Compound  Space group  Case  Theory  Remark  Result  observed
stibnite Sb2S3  Pnma, orthorhombic  on the r2SCAN+rVV10 structure  HLE17  -  calculated least direct gap 1.85 eV  smallest direct gap 1.72 eV (single crystal, direct, optical absorption)
YAG (Al5Y3O12)  Ia-3d, cubic  -  optB86b-vdW  -  calculated least direct gap 4.58 eV  band gap 8.0 eV
Mn2BaAs2  I4/mmm, tetragonal  -  HSEsol  -  calculated least direct gap 1.23 eV  -
CdI2-type TiTe2  -  -  HSE06  -  lattice constant a 3.772 Å; lattice constant c 7.134 Å  a = 3.77, c = 6.49 Å (hexagonal)
2H-MoSe2  P63/mmc  -  revPBE  it relaxed far from the starting structure; from a calculation that gave no moduli  elastic constant C11 110 GPa; elastic constant C12 25.5 GPa; elastic constant C13 0.0 GPa; elastic constant C33 0.2 GPa; elastic constant C44 0.0 GPa; elastic constant C66 42.1 GPa  C11 191 GPa (single crystal, micro-Brillouin light scattering), C12 49 GPa (single crystal, micro-Brillouin light scattering), C33 54.9 GPa (femtosecond pump-probe), C44 18.8 GPa (single crystal, micro-Brillouin light scattering), C66 71 GPa (single crystal, micro-Brillouin light scattering)
SnGaKSe4  I222, orthorhombic  -  LAK  -  lattice constant a 6.546 Å; lattice constant b 8.338 Å; lattice constant c 8.300 Å  -
alpha-GaAgO2  R-3m, rhombohedral  -  LAK  -  bulk modulus 144 GPa  bulk modulus 172 GPa (delafossite, powder, high-pressure X-ray diffraction)
CsGeB3O7  Pna21  -  r²SCAN  -  volume 14 Å³/atom  volume 13.69 Å³/atom (293 K, diffraction)
1T-TiS2  P-3m1  -  r²SCAN  -  formation energy -1.5 eV/atom  formation enthalpy -407.1 kJ/mol (hexagonal, 298 K)
BaNd2CuO5  P4/mbm  -  HSE06  -  lattice constant a 6.709 Å; lattice constant c 5.823 Å  a = 6.695, c = 5.819 Å (diffraction)
YCd4O10B3  Cm, monoclinic  -  HSE06+D3  -  calculated band gap 3.8 eV  -
CsCl-type TlI  -  -  vdW-DF-cx  -  lattice constant a 4.155 Å  a = 4.206 Å (CsCl type)
wurtzite CdS  -  -  PBEsol, harmonic, on the crystal relaxed again in that  -  highest phonon at Γ with LO-TO splitting 295 cm⁻¹  zone-centre LO phonon 304 cm⁻¹ (wurtzite)
CuF  F-43m  -  r2SCANh  -  volume 14 Å³/atom  -
GdFeO3  Pnma  -  r2SCAN0  -  calculated band gap 5.1 eV  band gap 2.18 eV (powder, UV-vis diffuse reflectance)
ScAlO3 perovskite  Pnma  -  B3LYP  -  calculated least direct gap 6.89 eV  -